Calculated properties

At the DFT-PBEsol level, TaNb5As3P3 (Cm) shows an enthalpy of formation of -0.90 eV/atom. According to r²SCAN+rVV10, Ga2NP (R3m) (remark: doubtful: it includes the strain energy of another functional's geometry) has an enthalpy of formation of -0.33 eV/atom. According to DFT-r2SCAN, Ba2ZrSnO6 (P4/mmm) (remark: doubtful: it includes the strain energy of another functional's geometry) has an enthalpy of formation of -3.07 eV/atom. According to PET-OMAD-S (machine-learned potential), Ga4P3N (Cm) has an enthalpy of formation of -0.21 eV/atom. At the SevenNet-0 (machine-learned potential) level, PdNiAgIn2 (P3m1) shows an enthalpy of formation of -0.23 eV/atom. According to SevenNet-l3i5 (machine-learned potential), ordered MgIn1.5Ga0.5O4 (R-3m) has an enthalpy of formation of -1.92 eV/atom. At the DFT (LDA) level, Li2CN2 (I4/mmm) (remark: doubtful: it includes the strain energy of another functional's geometry) shows an enthalpy of formation of -0.84 eV/atom. According to DFT-r2SCAN, Hf3CN2 (Immm) has an enthalpy of formation of -1.70 eV/atom. According to DFT-PBE, ZrTi2Si3O12 (P1) has an enthalpy of formation of -2.88 eV/atom. At the r²SCAN+D3(BJ) level, HfPtSe3Te (Pm) shows an enthalpy of formation of -0.85 eV/atom. At the SevenNet-0 (machine-learned potential) level, Hf4Zr3Al (P-6m2) shows an enthalpy of formation of -0.11 eV/atom. According to PET-MAD-S 1.6 (machine-learned potential), RbKGeF6 (P3m1) has an enthalpy of formation of -3.02 eV/atom. According to DFT-PBE, AlNbO4 (Cmc21) has an enthalpy of formation of -2.62 eV/atom. At the PBE+D3(BJ) level, ZnHgIn4S8 (F-43m) shows an enthalpy of formation of -0.79 eV/atom. According to PET-MAD-S 1.6 (machine-learned potential), Sc3InGa4N8 (P1) has an enthalpy of formation of -1.01 eV/atom. According to r²SCAN+D3(BJ), an atomically thin sheet of ZrSn2PtSe8 (P2/m) (1 layer thick) has an enthalpy of formation of -0.60 eV/atom. At the SevenNet-0 (machine-learned potential) level, Pb3HfZrTiO9 (P3m1) shows an enthalpy of formation of -2.46 eV/atom. According to PBE+D3, Ga3AsP2 (Cmc21) (remark: doubtful: it includes the strain energy of another functional's geometry) has an enthalpy of formation of -0.39 eV/atom. At the MACE-MPA-0 (machine-learned potential) level, TiNbO4 (I-4m2) shows an enthalpy of formation of -2.90 eV/atom. At the revPBE level, a sheet of TaMo3S8 (remark: doubtful: it includes the strain energy of another functional's geometry) shows an enthalpy of formation of -0.85 eV/atom. According to SevenNet-0 (machine-learned potential), Au2O3 (Fdd2) has an enthalpy of formation of -0.07 eV/atom. As measured, it has a formation enthalpy of -13 kJ/mol, or -0.027 eV per atom (by differential scanning calorimetry). According to DFT-PBE, ZnCdNi4O8 (I-4m2) has an enthalpy of formation of -0.91 eV/atom. At the MACE-MPA-0 (machine-learned potential) level, AlNbN2 (R-3m) shows an enthalpy of formation of -0.99 eV/atom. At the rev-vdW-DF2 level, B3P2N (Cmcm) shows an enthalpy of formation of -0.32 eV/atom. According to MACE-MPA-0 (machine-learned potential), ordered W0.5Mo0.5Ge0.5Si1.5 (P4mm) has an enthalpy of formation of -0.33 eV/atom. According to DFT-PBEsol, hexagonal MnFeP has an enthalpy of formation of -0.63 eV/atom. According to DFT-r2SCAN, Ga3Al5Sb2As6 (Cm) has an enthalpy of formation of -0.46 eV/atom. According to MACE-MPA-0+D3(BJ) (machine-learned potential), ordered SrHf0.5Zr0.5O3 (I4/m) has an enthalpy of formation of -3.56 eV/atom. At the MACE-MPA-0 (machine-learned potential) level, AlIn2GaTe2Se2 (C2) shows an enthalpy of formation of -0.31 eV/atom. According to PET-OMAD-S (machine-learned potential), PtZnSn2 (P-3m1) has an enthalpy of formation of -0.36 eV/atom. According to optB88-vdW, ordered YSc0.5In0.5N2 (Cm) (remark: doubtful: it includes the strain energy of another functional's geometry) has an enthalpy of formation of -1.68 eV/atom. At the DFT-PBEsol level, Pb3Hf2TiO9 (P3m1) shows an enthalpy of formation of -2.57 eV/atom.